Task: estimate the PET-MAD-S 1.6 (machine-learned potential) result for W₂MoO₉ [P-3m1].
Answer: bulk modulus 213 GPa

Task: estimate the PET-MAD-S 1.6+D3(BJ) (machine-learned potential) result for Ga₂Al₂SbAs₃ [Amm2].
Answer: bulk modulus 65 GPa

Q: What does PET-OMat-S (machine-learned potential) give for Sb₂ScAlO₆ [C2/m]?
A: The bulk modulus is 117 GPa.

Q: What does PBE give for Al [Fm-3m]?
A: The bulk modulus is 78 GPa.
As measured, it has a bulk modulus of 75.5 GPa (99.996% purity).

Q: What does PBEsol give for ScBi [Fm-3m]?
A: The bulk modulus is 65 GPa.

Q: What does PET-OMat-S (machine-learned potential) give for VRu₂IrO₈ [Cmm2]?
A: The bulk modulus is 229 GPa.

Task: estimate the rev-vdW-DF2 result for zinc blende ZnTe.
Answer: bulk modulus 46 GPa
Measurements on it find a bulk modulus of 52 GPa (zincblende, powder, high-pressure XRD).

Task: estimate the PBEsol result for Y₂Sc₃N₅ [Immm].
Answer: bulk modulus 190 GPa

Q: What does LAK give for zinc blende CdSe [F-43m]?
A: The bulk modulus is 40 GPa.
As measured, CdSe (wurtzite, P63mc) has a bulk modulus of 53 GPa.

Q: What does PET-OMat-S+D3(BJ) (machine-learned potential) give for In2Ga4AlSb7 [Imm2]?
A: The bulk modulus is 48 GPa.

Q: What does EAM (force field) give for NiCuAl [P3m1] (remark: doubtful: it relaxed to a cell whose proportions differ from the given one's by over 8%)?
A: The bulk modulus is 67 GPa.

Task: estimate the LDA result for Cs2Te [Fm-3m].
Answer: bulk modulus 13 GPa

Task: estimate the MACE-MPA-0+D3(BJ) (machine-learned potential) result for W2Mo2S7Se [P3m1].
Answer: bulk modulus 70 GPa

Q: What does PET-OMat-S (machine-learned potential) give for TiTaW₂ [Cmm2]?
A: The bulk modulus is 202 GPa.

Q: What does PET-OMat-S (machine-learned potential) give for ZnGeN₂ [P3m1] (constrained to the ZnSnN₂ lattice)?
A: The bulk modulus is 60 GPa.

Task: estimate the SevenNet-l3i5 (machine-learned potential) result for NaAg₂AsS₄ [I-42m].
Answer: bulk modulus 35 GPa